Calculated properties

crystal  symmetry  case  method  remark  result  measured
In2SnCl4  C2/m, no. 12  -  DD-RSH-CAM  -  theoretical band gap 3.33 eV  -
Mn4NiGa5  P4/mmm, no. 123  -  DFT-PBEsol  -  net magnetic moment 0.94 μB/atom  -
MgCoGe  P4/nmm, no. 129  -  DFT-PBEsol  -  bulk modulus 101 GPa  -
In3TiSn2O6  C2/c, no. 15  -  DFT-HSE06  doubtful: it includes the strain energy of another functional's geometry  energy relative to the C2/m order with 67% unlike pairs -12.16 meV/atom  -
Be2Zn5S5Se2  R3m, no. 160  -  DFT-r2SCAN  -  hole mass (harmonic mean over directions) 0.491 m_e  -
Au4Sn2BiSb  Fmmm, no. 69  -  DFT-r2SCAN  -  density of states within about 0.4 eV of the Fermi level 0.446 states/eV per atom  -
ZrTa3Pt2Ge4  P1  P1 order with 50% unlike pairs  PET-OMAD-S (machine-learned potential)  -  transverse speed of sound in a polycrystal 1.994 km/s; elastic Debye temperature 262.4 K  -
In4Ga3P6Sb  R3m, no. 160  -  DFT-r2SCAN  -  shear modulus (Hill average) 37.59 GPa; Young's modulus (Hill average) 95.42 GPa; elastic constant C11 123.5 GPa; elastic constant C12 44.38 GPa; elastic constant C13 36.25 GPa; elastic constant C33 139.8 GPa  -
Ba2I3Br  P-3m1  -  optB88-vdW  -  theoretical smallest direct gap 2.474 eV  -
ordered Hf0.5Ti2.5C2  P3m1, no. 156  -  OFR2  -  volume 12.7 Å³/atom  -
Mn2Au3Al  P4mm  -  PET-OMat-S (machine-learned potential)  -  bulk modulus 107 GPa  -
Mn2CoAl3  P4/mmm, no. 123  -1.5% biaxial strain in the (001) plane  rSCAN  -  density of states within about 0.2 eV of the Fermi level 0.341 states/eV per atom; spin polarisation near the Fermi level -24.10 %; largest spin moment on one atom 2.600 μB  -
YBa2Ag3O6  P4/mmm, no. 123  at 4 GPa  DFT-PBEsol  -  density of states within about 0.4 eV of the Fermi level 0.106 states/eV per atom  -
Pd8Te  I4/mmm  +0.75% uniaxial strain along [110]  GFN1-xTB (tight binding)  -  volume 15.7 Å³/atom  -
Nb2Ni  Fmmm  on the lattice of Nb2Pd  HISS  -  theoretical band gap 0.00 eV  -
delta-AuSn  -  -2% biaxial strain in the (0001) plane  MVS  -  density of states within about 0.2 eV of the Fermi level 0.332 states/eV per atom; mean Fermi velocity 11.90 10⁵ m/s  -
La4Ir3Zn  Pmm2  -  PET-OMat-S (machine-learned potential)  -  volume 25.0 Å³/atom  -
Hf4Se  Pm-3m, no. 221  -  DFT-r2SCAN  -  density 11.22 g/cm³; mean distance to the nearest neighbour 2.651 Å; lattice constant a 4.896 Å; mean distance from the Se site to its 6 nearest neighbours 2.448 Å  -
Ni3AgSn2Sb  Cm, no. 8  at 12 GPa  SevenNet-l3i5 (machine-learned potential)  -  volume 16.1 Å³/atom  -
ZrMo2O8  P-3m1, no. 164  -  SCAN+rVV10  -  volume 15.8 Å³/atom  ZrMo2O8 (C2/c): volume = 13.00 Å³/atom (diffraction)
BaCu2O2  I4_1/amd, no. 141  +3% biaxial strain in the (110) plane  DFT-r2SCAN  -  energy relative to the unstrained cell 8.941 meV/atom; mean in-plane stress, positive in tension 2.898 GPa  -
Au2PBi  I-42d, no. 122  on the lattice of In2PBi  DFT-r2SCAN  -  density of states within about 0.2 eV of the Fermi level 0.810 states/eV per atom  -
Ta2Ag9Ni  I4/mmm, no. 139  I4/mmm order with 67% unlike pairs  EV93  doubtful: a missing or small moment may come from starting with too little spin, or none  density of states within about 0.4 eV of the Fermi level 1.166 states/eV per atom; largest spin moment on one atom 0.031 μB  -
C8H6O4S2W  P-1  at 2 GPa  SOGGA  -  hole mass (harmonic mean over directions) 3.295 m_e  -